As3ClGa4S (Pmn21), temperature: 300, bands: hse06, carriers: electrons, doping: 19 | perturbation theory (r2SCAN) | high-frequency dielectric constant ε∞ used in the AMSET calculation: 7.6
Hf4TeSe (P-6m2) | r²SCAN | formation energy from the elements: -0.71 eV/atom
eta-CMo | r²SCAN | density: 8.67 g cm⁻³ | energy above the convex hull of competing phases: 258 meV per atom | atomisation energy per atom: 6.52 eV/atom | density of states at the Fermi level: 0.36 per eV per atom [experiment: CMo (hexagonal): density 9.06 g/cm³]
Na5Ir2(HF2)F10 (C2), no spin | r²SCAN | density: 4.69 g cm⁻³ | atomisation energy per atom: 3.89 eV/atom
PaScOs2 (Fm-3m) | PBEsol, fully quasi-harmonic | average linear CTE at room temperature from full quasi-harmonic PBEsol calculations: 7.3 10⁻⁶/K
antiperovskite BrLi3O | r2SCAN+rVV10 | volume per atom: 12.2 Å^3/atom [experiment: volume 13.35 Å³/atom (diffraction)]
Cu2Pt4Rh3 (P-3m1), wavelength: 633, thickness: 10 | GGA-PBEsol | volume-normalized absorption cross-section of a small spherical particle in water, averaged over λ = 700–1350 nm: 1.9 μm² per μm³ | average interband ε2 from 800 to 2500 nm: 77.6
cubic Laves phase Fe2Lu | GGA-PBEsol | average current spin polarisation with electron–phonon scattering alone: -9 % | maximum spin polarization of the phonon-limited current over all directions: 9 % | magnitude of the mean phonon-limited current spin polarization: 9 % | ρel-ph (T = 300 K, lowest-resistivity direction): 21.35 μΩ-cm